Calculated properties

formula	space group	case	theory	remark	result	experiment
IrCuAl4	P4/mmm	-	PET-OMAD-S (machine-learned potential)	-	bulk modulus 118 GPa	-
ZrSn3C4	P-43m	+1.5% [001] uniaxial strain	HSE06@PBE	-	calculated E_gap 2.62 eV	-
α-BiFeO3	-	+3% biaxial strain parallel to (0001)	PBE+U	-	net magnetization 0.00 μ_B/atom	BiFeO3 (perovskite): saturation moment per atom 0.01 μB (in a saturating field, 5 K, weak ferromagnetism of canted antiferromagnet, epitaxial film, SQUID magnetometry)
KCrAs2O7	C2	-1.5% biaxial strain parallel to (001)	DFT (PBEsol)	-	net magnetization 0.27 μ_B/atom	-
La2FeScO6	P4/mmm	under 20 GPa	HSE06 hybrid DFT	-	largest single-site spin moment (m_max) 1.833 μB	-
hcp Cu	P63/mmc	-	DFT (PBE)	-	cell volume per atom 12.2 Å³/atom	Cu (Fm-3m): volume 11.50 Å³/atom (diffraction)
ordered Mg0.6Cd0.4O	I4/mmm	+2.4% biaxial strain parallel to (100)	vdW-DF-cx	-	cell volume per atom 11.8 Å³/atom	-
fcc Ti	-	-	DFT (PBE)	-	density of states within about 0.2 eV of the Fermi energy 1.718 states/eV per atom; mean magnitude of the group velocity on the Fermi surface 3.392 10⁵ m/s; Hill shear modulus 37.71 GPa; E_Hill 101.3 GPa; C11 133.3 GPa; C12 94.81 GPa	Ti (P63/mmc): shear modulus 42 GPa (293 K), Young's modulus 103 GPa
AlN	-	-3% biaxial strain parallel to (11-20)	PBE+D3(BJ)	-	E_strain 21.90 meV per atom; average in-plane stress (tensile positive) -11.07 GPa	-
SiC	P-6m2	+2% uniaxial strain along [1-100]	GFN1-xTB (tight binding)	-	cell volume per atom 16.1 Å³/atom	unstrained SiC (R3m): volume 10.35 Å³/atom (diffraction)
KNbCl6	F-43m	+0.8% biaxial strain parallel to (001)	DFT-LDA	-	E_strain 0.204 meV per atom; average in-plane stress (tensile positive) 0.141 GPa	-
YbReMnSb2	P3m1	-	SCAN	doubtful; 4f moments left out	net magnetization 0.55 μ_B/atom	-
ordered Ge0.5Si0.5C	P3m1	-	DFT (PBE)	-	calculated E_gap 2.04 eV	-
BaBeTe2	R-3m	-	DFT (PBEsol)	-	crystal density 5.693 g/cc; average nearest-neighbor distance 2.962 Å; unit-cell parameter a 4.265 Å; c-axis length 22.30 Å; avg. NN distance at the Be site (6 neighbors) 2.814 Å	-
LaRh2InBi	I4mm	-	DFT (PBEsol)	-	calculated E_gap 0.00 eV	-
CdGa2As2	Cmmm	under 4 GPa	PBE+D3(BJ)	doubtful	density of states within about 0.2 eV of the Fermi energy 0.386 states/eV per atom	-
CsAsF6	R-3	-	r²SCAN+rVV10+SOC	-	calculated E_gap 6.77 eV	-
AlB7N8	Imm2	-	rev-vdW-DF2	-	calculated min. direct gap 2.673 eV	-
Y4In4AlGaN10	Pm	-	r2SCAN meta-GGA	-	electron band mass 0.21 mₑ	-
AgLiCu2Te2	P-3m1	-	PET-OMAD-S (machine-learned potential)	-	lowest ω_opt(Γ) (< 0 if imaginary) 52.74 cm-1	-
AuGaO2	R3m	-	SevenNet-0 (machine-learned potential)	doubtful: it includes the strain energy of another functional's geometry	formation enthalpy -0.74 eV atom⁻¹	-
Au5CuSn6	P-3m1	-	PBE+D3(BJ)	-	calculated E_gap 0.00 eV	-
ScPbPBr2	P-6m2	under 4.5 GPa	DFT-LDA	-	lowest ω_opt(Γ) (< 0 if imaginary) -171.6 cm-1	-
In6PNAs4	Pmm2	-2.4% biaxial strain parallel to (001)	DFT (PBEsol)	-	longest As–neighbour distance in the first coordination sphere 2.642 Å; (001) out-of-plane strain 2.827 %	-
FeNiAs8	C2/c	-	DFT (PBE)	-	largest single-site spin moment (m_max) 0.000 μB	-
Mn2ZrPbO6	R3	-	DFT (PBEsol)	-	formation enthalpy -2.06 eV atom⁻¹	-
ordered Ge1.5Si1.5N4	Pm	-	DFT (PBE)	-	harmonic mean of the directional hole effective masses 1.248 mₑ	-
WZ AlAs	-	+0.75% [1-100] uniaxial strain	GW (G₀W₀@PBEsol)	-	calculated min. direct gap 2.522 eV	unstrained AlAs (zincblende, F-43m): smallest direct gap 3.0 eV
Ag	-	-	DFT (PBEsol)	-	cell volume per atom 16.8 Å³/atom	volume 16.87 Å³/atom (diffraction)
Ba3RhNbO7	I4mm	-	MACE-MPA-0 (machine-learned potential)	without LO-TO splitting	top zone-centre optical mode 618 cm-1	-
Ca2TiNbO6	Pmm2	-	DFT (PBEsol)	-	cell volume per atom 12.1 Å³/atom	-
Pb2CGe	P3m1	-	DFT (PBEsol)	-	density of states within about 0.2 eV of the Fermi energy 0.320 states/eV per atom; Hill shear modulus 20.77 GPa; E_Hill 55.53 GPa; C11 83.08 GPa; C12 38.98 GPa; C13 42.28 GPa	-